Simulation summary

DFT (r2SCAN) predicts that HfTaW<sub>2</sub> in #156 has an enthalpy of formation of -0.08 eV/atom.
r2SCAN+rVV10 predicts that AgAuO·H<sub>2</sub>O in #1 has an enthalpy of formation of -0.59 eV/atom.
DFT (r2SCAN) gives K<sub>4</sub>FeTe<sub>3</sub> in #9 an enthalpy of formation of -0.93 eV/atom.
r2SCAN+U+rVV10 gives CoHfSnO<sub>6</sub> in #102 an enthalpy of formation of -2.13 eV/atom.
DFT (r2SCAN) gives La<sub>2</sub>Ge<sub>2</sub>VN<sub>5</sub> in #9 (NSP calculation) an enthalpy of formation of -0.95 eV/atom.
DFT (r2SCAN) gives Hf2VAu in P4/nmm an enthalpy of formation of -0.30 eV/atom.
r2SCAN+rVV10 predicts that AgBe2InTe4 in I-4 has an enthalpy of formation of -0.37 eV/atom.
r2SCAN+U predicts that ZnSc2CrO6 in C2/c has an enthalpy of formation of -2.82 eV/atom.
DFT (PBEsol) gives D88 Mn<sub>5</sub>Ge<sub>3</sub> an enthalpy of formation of -0.06 eV/atom.
r2SCAN+U+rVV10 gives Co<sub>2</sub>ClF<sub>3</sub> in #10 an enthalpy of formation of -1.99 eV/atom.
r2SCAN+U gives La<sub>4</sub>Cu<sub>3</sub>MoO<sub>12</sub> in #11 an enthalpy of formation of -2.60 eV/atom.
DFT (r2SCAN) predicts that SrMo2SnAs6 in P-1 (no spin) has an enthalpy of formation of -0.39 eV/atom.
DFT (r2SCAN) gives Ca2NiAg in C2/m an enthalpy of formation of -0.21 eV/atom.
DFT (r2SCAN) gives Y<sub>2</sub>TiAl in #71 an enthalpy of formation of -0.19 eV/atom.
DFT (r2SCAN) predicts that AgScIr<sub>2</sub>O<sub>6</sub> in #146 has an enthalpy of formation of -1.37 eV/atom.
DFT (r2SCAN) predicts that MgPtIn in P63/mmc has an enthalpy of formation of -0.63 eV/atom.
r2SCAN+rVV10 predicts that GeV<sub>2</sub>S<sub>5</sub> in #12 has an enthalpy of formation of -0.78 eV/atom.
r2SCAN+rVV10 predicts that LaGaTe<sub>3</sub> in #123 has an enthalpy of formation of -0.95 eV/atom.
r2SCAN+rVV10 gives β-InSe an enthalpy of formation of -0.65 eV/atom. Experimentally, InSe (R3m) has a formation enthalpy of -118 kJ/mol (at 298 K).
hybrid DFT (HSE06) gives tetragonal NaGaTe2 in I-42d an enthalpy of formation of -0.71 eV/atom.
DFT (PBEsol) predicts that Ni2Pd7Te in C2/m has an enthalpy of formation of -0.08 eV/atom.
DFT (r2SCAN) gives Rb5ZnGeBr3 in P4/nmm an enthalpy of formation of -0.94 eV/atom.
DFT (r2SCAN) gives Na<sub>2</sub>OsF<sub>7</sub> in #1 an enthalpy of formation of -2.45 eV/atom.
DFT (r2SCAN) predicts that YMgAuO<sub>3</sub> in #160 has an enthalpy of formation of -2.58 eV/atom.